Calculated properties

| formula | space group | system | functional | remark | result | measured |
|---|---|---|---|---|---|---|
| Ca3Mg2Zn2 | - | (100)-oriented slab, about 11 Å thick (on the ordered crystal's own axes), with Al for the outermost Mg | HISS | - | electronic DOS in a window of about ±0.2 eV centered on the Fermi energy 0.575 states/eV per atom | - |
| monoclinic HfMoSb4 | Cm | - | r2SCAN | - | shortest nearest-neighbor distance 2.795 Å | - |
| (100) monoclinic MoRu surface | C2 | 7.0 Å film | PBEsol | - | γ_surf 3.07 J/m² | - |
| tetragonal Ba2Au5SbAs2 | P-4m2 | - | PET-OMat-S (machine-learned potential) | - | volume 26.0 Å³ per atom | - |
| MgLa2GeO6 | R-3 | Nb substituting for Ge, 1 in 4 | PBEsol | - | net spin magnetic moment per cell 1 μ_B; maximum site-projected spin moment 0.387 μ_B | - |
| tetragonal Ru2CoNi2Al5 | P4/mmm | - | r2SCAN | - | volume 12.3 Å³ per atom | - |
| NbMo3Se6Te2 | P3m1 | neutral Mo vacancy (site 2 of 3), 36-atom cell, from the pure elements | rVV10 | - | defect formation energy 3.31 eV | - |
| Sc6Pt4AlGa | C2/m | - | r2SCAN | - | crystallographic density Dx 8.407 g/cm^3; mean nearest-neighbour (NN) spacing 2.715 Å; a-axis lattice constant 5.630 Å; lattice constant b 14.59 Å; cell parameter along the c axis 5.630 Å; angle β between the conventional lattice vectors a and c 101.7 ° | - |
| cubic ScPdCuSn | F-43m | Si replacing Sn (Si_Sn), 1 in 8 | rev-vdW-DF2 | - | electronic DOS in a window of about ±0.4 eV centered on the Fermi energy 0.368 states/eV per atom | - |
| WMoSSe3 | - | In replacing W (In_W) in a sheet, 1 in 6 | r2SCAN+rVV10 | doubtful | E_vac − E_VBM 5.52 eV | - |
| (10-10) hexagonal Ca3AuSn3Ge2 surface | P-62m | 13.0 Å film | r2SCAN | - | electronic DOS in a window of about ±0.2 eV centered on the Fermi energy 0.312 states/eV per atom | - |
| (110) tetragonal MgMo4Ir5 surface | P4/mmm | 7.8 Å film | r2SCAN+rVV10 | - | γ_surf 3.44 J/m² | - |
| (110) tetragonal Fe3Pt2Ni surface | P4/mmm | 5.6 Å film | r2SCAN | - | workfunction 4.84 eV | - |
| monoclinic HfSn3S7Se | Cm | neutral Sn monovacancy (V_Sn) (next to 4 S and 2 Se), 24-atom cell, from the pure elements | rVV10 | - | defect formation energy 2.94 eV | - |
| YRuPdSi2 | I-4m2 | Pb substituting for Si, 1 in 10 | HSE06 | - | electronic DOS in a window of about ±0.4 eV centered on the Fermi energy 0.315 states/eV per atom | - |
| orthorhombic Au5Ag3In6Sn2 | Pmm2 | neutral Au antisite on the In site (Au_In) (site 4 of 4), 32-atom cell | LDA | - | electronic DOS in a window of about ±0.4 eV centered on the Fermi energy 0.337 states/eV per atom | - |
| (100) tetragonal SrPd2GaSi surface | P4/nmm | 8.6 Å film | HSE03 | - | calculated band gap Eg 0.00 eV | - |
| orthorhombic IrCo4Cu3Al8 | Pmm2 | Li replacing Cu (Li_Cu) (next to 8 Al, 5 Cu and 1 Ir), 1 in 6 | r2SCAN | doubtful | energy of substitution 0.08 eV | - |
| (110) tetragonal Hf3Mn2Pd surface | P4/mmm | 9.0 Å film | AM05 | doubtful: it includes the strain energy of another functional's geometry | γ_surf 2.79 J/m² | - |
| 4Hb-TaS2 | - | Sb replacing S (Sb_S) (site 1 of 2), 1 in 24 | LDA | - | electronic DOS in a window of about ±0.4 eV centered on the Fermi energy 0.529 states/eV per atom | - |
| hexagonal Zr3C2S | P6_3/mmc | N replacing C (N_C), 1 in 16 | MS0 | - | electronic DOS in a window of about ±0.4 eV centered on the Fermi energy 0.237 states/eV per atom | - |
| clinoenstatite-type MgGeO3 | - | Cu replacing Mg (Cu_Mg) (site 1 of 2), 1 in 8 | HSE06 | - | calculated widest band gap in the vicinity of the Fermi level 3.667 eV; calculated gap between the highest occupied and lowest unoccupied levels 3.667 eV; net spin magnetic moment per cell 1 μ_B; maximum site-projected spin moment 0.802 μ_B | undoped MgGeO3 (Pbca): optical gap = 5.68 eV (polycrystal, 295 K, diffuse reflectance) |
| Ta2NbP | Cmcm | (010) surface, 4.8 Å film | r2SCAN | - | γ_surf 2.68 J/m² | - |
| Cd5OS4 | I-4m2 | (100) surface, 4.1 Å film | LDA | doubtful: the cells may differ in a second way, such as a distortion that only some of them made, so their differences needn't come from the stated change | E_vac − E_CBM 4.46 eV | - |
| La2ScTiO6 | P21/c | - | PBEsol | - | polycrystalline P-wave velocity 6.659 km/s; polycrystalline shear wave velocity 3.472 km/s; θD from elastic constants 497.2 K | - |
| orthorhombic Sc2NiPtPd2ZnCd | I2_12_12_1 | - | PBEsol | - | formation enthalpy -0.69 eV atom⁻¹ | - |
| rhombohedral Ba4Au3 | R-3m | - | SCAN+rVV10 | - | electronic DOS in a window of about ±0.2 eV centered on the Fermi energy 0.785 states/eV per atom | - |
| ZrTi2PdO | I4/mcm | - | PBEsol | - | electronic DOS in a window of about ±0.4 eV centered on the Fermi energy 0.803 states/eV per atom | - |
| CsRbCaCl4 | - | (100) film, about 8 Å thick, with Cd for the outermost Ca | PBEsol | - | mean nearest-neighbour (NN) spacing 2.816 Å; geometric thickness (center to center of the outermost atoms) 5.451 Å; nearest-neighbour separation between a substitutional atom and the host film 2.510 Å | - |
| (11-20) rhombohedral Fe3Ni5 surface | R3m | 6.2 Å film | r2SCAN | - | electronic DOS in a window of about ±0.2 eV centered on the Fermi energy 0.880 states/eV per atom; electron spin polarization in an energy window around EF -66.44 %; maximum site-projected spin moment 3.256 μ_B | - |
| tetragonal BeCdSnSiP4 | I-4 | - | PBEsol+D3 | - | mixing enthalpy with respect to I-4 BeCdSn2P4 and I-4 BeCdSi2P4 29.28 meV per atom | - |
| tetragonal HfTiNi2Cu2Ga2 | P-4m2 | - | r2SCAN | - | a-axis lattice constant 4.219 Å; cell parameter along the c axis 6.028 Å | - |